Computed values

Crystal  Space group  System  Method  Remark  Result  observed
WMoO6  P4mm  -1.5% biaxial strain in the (001) plane, other dimensions held  PBE  -  theoretical smallest direct gap 0.184 eV  -
Cu7InO4  C2/m  under uniaxial strain of +0.5% in the [001] direction  LDA  -  hole mass (harmonic mean over directions) 1.466 m_e  -
Al2As3Ga  I-4m2  -  PET-OMAD-S (machine-learned potential)  -  bulk modulus 66 GPa  -
Hf2LaO7Y  Imma  -  PBEsol  -  electron effective mass 0.66 m_e  -
Cd2S2SeZn  P3m1  -  PBEsol  -  density 5.031 g/cm³; mean distance to the nearest neighbour 2.438 Å; lattice constant a 4.067 Å; lattice constant c 9.986 Å; mean distance from the Zn site to its 4 nearest neighbours 2.432 Å  -
CoHfLa2O6  Fm-3m  -  PBEsol  not the ground state; doubtful: the run may have ended in a false, metastable or unconverged electronic or spin state  magnetic moment 0.29 μB/atom  -
TiSnSe2Te2  -  sheet, on the lattice of HfSnSe2Te2  r2SCAN  doubtful  work function 5.25 eV  -
S2Si  P21/c  ε_biax = +1.5% in the (100) plane  PET-OMAD-S+D3(BJ) (machine-learned potential)  -  volume 21.4 Å³/atom  unstrained S2Si (I-42d): volume 21.34 Å³/atom (diffraction)
CoO6Sr2Te  I4/m  -  WC  -  magnetic moment 0.30 μB/atom  -
B1 ClLi  -  -  r2SCAN+rVV10  -  formation energy -2.12 eV/atom  formation enthalpy -408.5 kJ/mol (compiled standard enthalpy)
Mg3O4Zn  Pm-3m  -  PBE  -  energy relative to the R3m structure -65.15 meV/atom  -
GaInSe2  P-3m1  -  HSE06@PBE  -  theoretical smallest direct gap 1.072 eV  -
Ba2O6SnTi  Fm-3m  -  r2SCAN  -  theoretical smallest direct gap 3.093 eV  -
ISSb  P21/m  -  PBE+D3(BJ)  -  energy relative to the Pnma structure 35.14 meV/atom  -
Bi3K5Sr2  I4/mmm  -  PET-OMat-S (machine-learned potential)  -  bulk modulus 14 GPa  -
NiAl2  I4/mmm  +0.5% biaxial strain in the (001) plane  LDA  -  density of states within about 0.2 eV of the Fermi level 0.258 states/eV per atom; mean Fermi velocity 8.178 10⁵ m/s  -
B3FNi5O9  Cm  -  PBE+U  -  formation energy -1.98 eV/atom  -
ReSSe  -  nanosheet  r2SCAN+rVV10  doubtful  work function 4.40 eV  -
fcc Ir  Fm-3m  -  TPSS  -  bulk modulus 369 GPa  bulk modulus 370.37 GPa (cubic, 298 K)
Y2SSe2  P-6m2  +2% biaxial strain in the (0001) plane  SCAN  -  energy relative to the unstrained cell 11.97 meV/atom; mean in-plane stress, positive in tension 3.104 GPa  -
ScInAlN3  P3m1  on the lattice of ScGaAlN3  PBEsol  -  mean distance to the nearest neighbour 2.097 Å; mean distance from the In site to its 6 nearest neighbours 2.215 Å  -
InS  -  nanosheet  PW91  -  electron affinity 4.77 eV  -
Y3CH5  P-62m  -  PBE  doubtful: it includes the strain energy of another functional's geometry  formation energy -0.23 eV/atom  -
cubic perovskite F3MgNa  -  -  PBEsol  without LO-TO splitting  highest zone-center phonon 550 cm-1  -
OsSi  P63/mmc  initialized in the NiAs-type phase  r2SCAN  doubtful: it includes the strain energy of another functional's geometry  energy relative to the P213 structure 327.8 meV/atom  -
AsGa2N  P3m1  under uniaxial strain of +1% in the [11-20] direction  PBE  -  theoretical band gap 0.00 eV  -
CsInS2  I-42d  -  HSE06@PBE  -  theoretical smallest direct gap 2.891 eV  -
Sn2HfTiO6  Amm2  -1.2% uniaxial strain along [001]  LAK  -  hole mass (harmonic mean over directions) 0.513 m_e  -
HfNbNi2  P4/mmm  external pressure of 6 GPa  PBEsol  -  change in volume -2.980 %  -
Co3Fe  Pmmm  -  PET-OMat-S (machine-learned potential)  -  volume 11.1 Å³/atom  -
AlInN2  I-42d  -  PBE0@PBE  -  theoretical smallest direct gap 3.113 eV  Al0.5In0.5N (alloy, wurtzite, P63mc): optical gap 2.56 eV (film, sputtered on sapphire, degenerate n-type 10^20-10^21 cm-3, Burstein-Moss shifted)
zincblende AsGa  -  -  PBE+D3(BJ)  -  theoretical smallest direct gap 0.420 eV  band gap 1.42 eV (zincblende, 300 K, spectroscopic ellipsometry)